First-principles data

Compound  Symmetry  Case  Functional  Remark  Result  lab value
GaInSSe  -  freestanding sheet, uniaxial ΔL/L0 = +1.2% along the in-plane direction orthogonal to a shortest lattice vector  HSE06@PBE  doubtful  CBM depth below vacuum 4.50 eV  -
anatase-type zirconium dioxide  #141  under biaxial strain of -3% in the (110) plane  HSE06 hybrid DFT  -  calculated bandgap energy 5.41 eV  ZrO2 (phase not stated): band gap = 5.8 eV (gate oxide)
trigonal AlBaHSi  #156  under biaxial strain of -0.8% in the (0001) plane  DFT (PBEsol)  -  mean atomic volume 20.1 A^3/atom  -
trigonal AlGaInSb3  #156  -  DFT (PBE)  without LO-TO splitting  maximum zone-center phonon frequency (no LO-TO splitting) 302 1/cm  -
tetragonal Ba2O6SnTi  #99  (001) biaxial strain, ε∥ = +2%, ε⊥ = 0  DFT (PBE)  -  direction-averaged in-plane stress σip (positive for tension) 6.094 GPa  -
rhombohedral Al2Cu2Rh  #160  -  SevenNet-l3i5 (machine-learned potential)  -  E_form -0.24 eV atom⁻¹  -
InGe  I-4m2  -  MACE-MPA-0 (machine-learned potential)  -  E_form 0.18 eV atom⁻¹  -
InGaS2  P63mc  -  PBE+D3(BJ)  -  hole eff. mass (directional harmonic avg.) 0.309 m_0; Hill-averaged shear modulus GH 18.76 GPa; VRH Young's modulus 47.21 GPa; C11 89.11 GPa; C12 27.07 GPa  -
orthorhombic GeO6Si2  #21  -  DFT (PBE)  -  mean atomic volume 14.9 A^3/atom  -
monoclinic MoNbSi6Ti  #3  under biaxial strain of +2.4% in the (001) plane  DFT (PBEsol)  -  D(E) averaged from about 0.2 eV below to about 0.2 eV above EF 0.339 states/eV per atom; strain energy 21.23 meV/atom; direction-averaged in-plane stress σip (positive for tension) 10.00 GPa  -
trigonal Ge2SiSn  #156  uniaxial strain ε = -1.5% along [11-20]  DFT-LDA  -  mean atomic volume 24.1 A^3/atom  -
orthorhombic AlGa2P3  #21  (010) biaxial strain, ε∥ = +3%, ε⊥ = 0  DFT (PBE)  doubtful  CBM effective mass 0.19 m_0  -
ZnAl2O4 spinel  Fd-3m  +3% biaxial strain in the (001) plane, other dimensions held  MACE-MPA-0 (machine-learned potential)  -  strain energy 21.48 meV/atom; direction-averaged in-plane stress σip (positive for tension) 10.90 GPa  -
tetragonal HfO8SiTiZr  #119  under biaxial strain of +0.8% in the (001) plane  DFT (PBE)  -  strain energy 1.404 meV/atom; direction-averaged in-plane stress σip (positive for tension) 2.657 GPa  -
molybdenum disulphide  -  freestanding sheet, in-plane strain: +1.5%, biaxial  DFT-LDA  -  wavenumber of the lowest-lying optical phonon at the Brillouin zone centre (negative if imaginary) 284.9 1/cm  -
trigonal C2PtRb2  #164  -  DFT (PBE)  -  crystallographic density Dx 4.762 g/cm3; mean nearest-neighbour distance 2.190 Å; a-axis lattice constant 5.481 Å; c 5.228 Å; average Rb-site bond length (3 nearest neighbors) 3.210 Å  a = 5.369, c = 5.224 Å (diffraction)
monoclinic HfNbS8Sn2  #8  -  PBE+D3(BJ)  -  E_form -0.90 eV atom⁻¹  -
Pb3Hf2SnO9  Pm  on the lattice of Pb3Ti2SnO9  rSCAN  doubtful  CBM effective mass 0.33 m_0  -
trigonal Al3AsNP  #156  uniaxial strain ε = -1.2% along [0001]  HSE06 hybrid DFT  -  calculated bandgap energy 0.17 eV  -
rhombohedral AlCo4Fe2In  #166  under biaxial strain of +3.6% in the (0001) plane  DFT (PBE)  -  maximum local spin moment 2.801 Bohr magnetons; strain energy 33.26 meV/atom; direction-averaged in-plane stress σip (positive for tension) 11.20 GPa  -
Sc2GeSiO7  C2/m  C2/m order with 100% unlike pairs  DFT (PBEsol)  doubtful  hole eff. mass (directional harmonic avg.) 2.916 m_0  -
trigonal MgO6Zn5  #157  under biaxial strain of -1.5% in the (0001) plane  HSE06@PBE  -  calculated minimum vertical band gap 2.858 eV  -
tetragonal Cd6S5Se  #115  -  Stillinger-Weber (force field)  without LO-TO splitting  maximum zone-center phonon frequency (no LO-TO splitting) 381 1/cm  -
orthorhombic O5TiW  #31  under 5 GPa pressure  r2SCAN meta-GGA  -  distance from titanium to the furthest atom in its first coordination sphere 1.692 Å; relative change in volume ΔV/V0 -3.072 %  -
trigonal AuCuSn2  #162  -  PBE+D3(BJ)  -  D(E) averaged from about 0.4 eV below to about 0.4 eV above EF 0.350 states/eV per atom  -
ZrNi7Si8  Cmmm  -  DFT (PBEsol)  -  mean atomic volume 11.9 A^3/atom  -
Ba3LaBi2  Immm  -  DFT (PBEsol)  -  E_form -0.77 eV atom⁻¹  -
monoclinic GeN4Si2  #6  under biaxial strain of +1.5% in the (100) plane  DFT (PBE)  -  CBM effective mass 0.39 m_0  -
monoclinic Co5Fe8Ni3  #10  under biaxial strain of +1.6% in the (001) plane  DFT (PBE)  -  distance from cobalt to the furthest atom in its first coordination sphere 3.118 Å; strain along the (001) plane normal -1.692 %  -
tetragonal GaN4Sr2V  #99  -  DFT (PBE)  -  D(E) averaged from about 0.2 eV below to about 0.2 eV above EF 0.088 states/eV per atom  -
monoclinic La3N5Sc2  #12  under biaxial strain of +0.5% in the (001) plane  DFT (PBEsol)  -  a-axis lattice constant 11.84 Å; unit cell dimension b 3.485 Å; c 8.581 Å; crystallographic density Dx 6.220 g/cm3; mean nearest-neighbour distance 2.338 Å; shortest bond length from Sc to its first coordination sphere 2.201 Å  -
trigonal MoS4W  #164  -  DFT-LDA  doubtful: it includes the strain energy of another functional's geometry  E_form -1.05 eV atom⁻¹  -